DFT results

formula & space group & system & theory & result & experimental value \\
\hline
KZnInSbAs & Pnma & (012) surface & r2SCAN+rVV10 & surface energy γ 0.6 J m⁻² & - \\
α-trisilicon tetranitride & - & temperature: 300 & Boltzmann equation in r2SCAN & Tr(κL)/3 (r2SCAN, T = 300 K) 148.2 W/(m·K); smallest eigenvalue of the κL tensor at room temperature (r2SCAN-BTE) 132.75 W/(m·K); κL,max/κL,min at room temperature (r2SCAN, BTE) 1.35; mean relative phonon linewidth at room temperature (BTE, r2SCAN) 0.18 %; coherence fraction κC/(κP + κC) at room temperature from r2SCAN BTE calculations 0.37 % & thermal conductivity = 59 W/(m K) (300 K) \\
half-Heusler MnNiSb & F-43m & - & r²SCAN & ΔEf -0.4 eV/atom & - \\
TbCuGeH2 & P6_3/mmc & - & r²SCAN & average volume per atom 12 A^3/atom & - \\